ScPtSn [P-62c, no. 190]
functional: r2SCAN+rVV10
average volume per atom: 19 Å^3/atom
experimental value: volume = 19.13 Å³/atom (diffraction)

CuAlSeS [Cc, no. 9]
functional: HSE06
average volume per atom: 20 Å^3/atom

NbO2 [P21/c, no. 14]
functional: r2SCAN
average volume per atom: 12 Å^3/atom
experimental value: NbO2 (I41/a): volume = 11.59 Å³/atom (diffraction)

Ba2CeO4 [Pbam, no. 55]
functional: r2SCAN
average volume per atom: 19 Å^3/atom

monoclinic SrIrO3
functional: PBEsol
average volume per atom: 12 Å^3/atom

cubic BaSnO3 [Pm-3m]
functional: PBE0
average volume per atom: 14 Å^3/atom
experimental value: volume = 13.87 Å³/atom (diffraction)

V3GaC [Cmcm, no. 63]
functional: r2SCAN
average volume per atom: 12 Å^3/atom

AgOCN [P21/m, no. 11]
functional: r2SCAN+rVV10
average volume per atom: 14 Å^3/atom
experimental value: volume = 14.89 Å³/atom (diffraction)

CaCoO3 [C2/m, no. 12]
functional: r2SCAN
average volume per atom: 11 Å^3/atom

Ca2Pd2Ge [Fdd2, no. 43]
functional: r2SCAN
average volume per atom: 21 Å^3/atom

CdGaSbTe [R3m, no. 160]
functional: r2SCAN
average volume per atom: 32 Å^3/atom

Ga2SiTe [P-3m1, no. 164]
functional: r2SCAN+rVV10
average volume per atom: 26 Å^3/atom

Cu4BiP10 [R3m]
functional: r2SCAN
average volume per atom: 18 Å^3/atom

CuHg2InSe4 [Cm, no. 8]
functional: r2SCAN+rVV10
average volume per atom: 26 Å^3/atom

Zn18W17MoN36 [P-6m2, no. 187]
functional: r2SCAN
average volume per atom: 10 Å^3/atom

CuAl3As2Se2 [P-4m2, no. 115]
functional: r2SCAN+rVV10
average volume per atom: 22 Å^3/atom

LiBa7W8O32 [I-4]
functional: B3LYP
average volume per atom: 17 Å^3/atom

Fe4Ni [Fmmm, no. 69]
functional: r2SCAN
average volume per atom: 12 Å^3/atom

Li3YCu8 [R3m]
functional: r2SCAN
average volume per atom: 14 Å^3/atom

Sc2Ge3 [Immm]
functional: r2SCAN
average volume per atom: 19 Å^3/atom

Zn2AuAlS4 [I-42m, no. 121]
functional: r2SCAN+rVV10
average volume per atom: 20 Å^3/atom

Sr15Cu8SnO24 [P1]
functional: r2SCAN+U
average volume per atom: 15 Å^3/atom

CeNi2Sn2 [P4/nmm, no. 129]
functional: r2SCAN
average volume per atom: 20 Å^3/atom
experimental value: CeNi2Sn2 (I4/mmm): volume = 19.95 Å³/atom (diffraction)

double perovskite Ba2LuSbO6
functional: r2SCAN
average volume per atom: 15 Å^3/atom

W7Mo24Zn [Fm-3m, no. 225]
functional: r2SCAN
average volume per atom: 16 Å^3/atom

ScHf3N4 [Pm-3m, no. 221]
functional: PBEsol
average volume per atom: 11 Å^3/atom

Y2Rh3Ga [R-3m, no. 166]
functional: r2SCAN
average volume per atom: 18 Å^3/atom

In2BiP [I-42d]
functional: r2SCAN+rVV10
average volume per atom: 31 Å^3/atom

SrTeO4 [P21/c]
functional: r2SCAN+rVV10
average volume per atom: 15 Å^3/atom
experimental value: SrTeO4 (Pbcn): volume = 15.40 Å³/atom (295 K, diffraction)

Pt3Sn2Sb [Cmcm]
functional: r2SCAN
average volume per atom: 20 Å^3/atom

NbSi15B8P8 [C2, no. 5]
functional: r2SCAN
average volume per atom: 15 Å^3/atom

KZr2(AsO4)3 [R-3c, no. 167]
functional: r2SCAN+rVV10
average volume per atom: 16 Å^3/atom